- Y₃Sb₂Te (space group P3̄m1): GGA-PBEsol bulk modulus 65 GPa
- Na₂CuN (space group P4/mmm): vdW-DF-cx (remark: doubtful: it includes the strain energy of another functional's geometry) energy of mixing from Cu3N and Na3N in the Pm-3m structure -180.5 meV/atom
- stannite Cu2CdSiTe4 (space group I-42m), (100) surface, 15.2 Å film: LDA ionization potential 5.30 eV
- Mg3WN3 (space group Cmcm), (001) surface, 11.1 Å film: r²SCAN surface energy 1.11 J/m2
- Zr4SnPN2 (space group P-6m2), (11-20) surface, 8.3 Å film: r2SCAN+rVV10 work function 3.39 eV
- Sn₆SiO₈ (space group I4̄m2), Sn-site Li (LiSn), substitution level 1/12: HSE06 (remark: doubtful) computed widest gap near the Fermi level 1.396 eV, net spin moment of the cell 0.500 μB, largest spin moment on one atom 0.028 μB
- cadmoselite (CdSe), Cd-site Ti (TiCd), with 25% titanium: HSE06 computed widest gap near the Fermi level 1.089 eV, computed gap between filled and empty levels 0.525 eV, net spin moment of the cell 2 μB, largest spin moment on one atom 1.639 μB [experiment: undoped CdSe (hexagonal, P63mc): band gap 1.8 eV]
- α-BiFeO₃: B3LYP computed widest gap near the Fermi level 3.449 eV, computed gap between filled and empty levels 3.449 eV, largest spin moment on one atom 4.034 μB [experiment: ordered moment 3.9 μB (for Fe, give or take 0.2, including the spin that spreads onto neighbouring oxygen, at 5 K, by inelastic neutron scattering, on a single crystal)]
- NaSO₄ (001) surface (space group P1̄), thickness t = 5.8 Å: r²SCAN surface energy 0.27 J/m2
- L21 MnCo₂Sn, Sn-site Pt (PtSn), substitution level 1/8: AM05 (remark: doubtful: it includes the strain energy of another functional's geometry) substitution energy 1.18 eV
- Cs2SrPb2Se4 (space group C2/m): MACE-MPA-0 (machine-learned potential) lowest optical phonon at the zone centre (negative if imaginary) 22.03 cm⁻¹
- Ti5GeSi2 (space group Ama2), neutral Ge vacancy, 32-atom cell: GGA-PBEsol density of states within about 0.4 eV of the Fermi level 0.828 states/eV per atom
- P4SeS5 (space group P1): rev-vdW-DF2 (remark: doubtful: it relaxed to a cell whose proportions differ from the given one's by over 8%) volume 22.4 Å³/atom
- CoTeO₃ (space group Pnma): GGA-PBEsol (remark: not the ground state) shear modulus (Hill average) 53.21 GPa, Young's modulus (Hill average) 137.9 GPa, largest spin moment on one atom 2.491 μB, Poisson's ratio (Hill average) 0.295, longitudinal speed of sound in a polycrystal 5.199 km/s, transverse speed of sound in a polycrystal 2.801 km/s
- SrCuSn₂, film, in (001) orientation,, ≈9 Å thick, Sn → Pb substitution at the outermost Sn sites: HSE06 density of states within about 0.2 eV of the Fermi level 0.366 states/eV per atom
- Sc₂HfNiCu₂Al₃ (space group Amm2): r²SCAN formation energy -0.55 eV/atom
- Sb₄Te₃ (space group R3̄m): r²SCAN lattice constant a 4.319 Å, lattice constant c 43.15 Å [experiment: a = 4.26, c = 41.55 Å (laitakarite type)]
- Ta₅Sb₄ (space group I4/m): r2SCAN+SOC density of states within about 0.4 eV of the Fermi level 0.369 states/eV per atom
- Sc₃GeS₂ (space group P3̄m1), Sc-site Ta (TaSc) (next to 6 S), with 8.33% tantalum: r²SCAN lattice constant a 3.735 Å, lattice constant c 9.286 Å, change in volume per atom -1.175 %
- Cs₂WO₂F₄ (space group C2/m): r²SCAN formation energy -2.77 eV/atom
- Sc₂S₃ (space group Fddd), Sc-site Cd (CdSc) (site 1 of 2), substitution level 1/16: r²SCAN lattice constant a 7.417 Å, lattice constant b 10.40 Å, lattice constant c 22.22 Å, mean distance from the doped site to its 6 nearest neighbours 2.686 Å, change in volume per atom 0.337 %
- Heusler Co2MnGa (space group Fm-3m): SevenNet-0 (machine-learned potential) volume 11.7 Å³/atom
- Ca₅Sn₃H (space group Fmmm), neutral Ca-site vacancy (VCa) (4-fold site), supercell of 36 atoms: HISS density of states within about 0.4 eV of the Fermi level 0.394 states/eV per atom
- Sr₂LaInTe₄ (space group P2/m), neutral Sr-site vacancy (VSr) (site 2 of 2), supercell of 32 atoms: r²SCAN mean outward shift of the defect site's first shell of neighbours 0.071 Å, largest shift of a host atom 0.131 Å
- BaFeP (space group P4/nmm), (100) surface, 13.3 Å film: HSE06 (remark: doubtful: it includes the strain energy of another functional's geometry) surface energy 1.04 J/m2
- TaCo₈ (101) surface (space group I4/mmm), thickness t = 9.6 Å: HSE06 work function 4.17 eV
- La2YScO6 (space group R3): r²SCAN formation energy -3.71 eV/atom
- LaPtPdAl₂ (space group P4/nmm), neutral Pt-site vacancy (VPt), supercell of 30 atoms: r²SCAN density of states within about 0.4 eV of the Fermi level 0.645 states/eV per atom
- RbScS₂, film, in (112̄0) orientation,, ~10 Å thick: TASK electron affinity 1.68 eV
- Sr₂Ca₂Bi₂S (100) surface (space group I4/mmm), thickness t = 5.2 Å: HSE12 computed band gap 1.68 eV
- SrCuO2 (space group Cmcm), Rb substituting for Sr, 1 in 8: r²SCAN substitution energy 3.41 eV
- Cd₃SnS₄ (space group P4/mmm), neutral antisite Sn on the Cd sublattice (SnCd) (site 2 of 2), supercell of 32 atoms: HSE06 density of states within about 0.4 eV of the Fermi level 0.084 states/eV per atom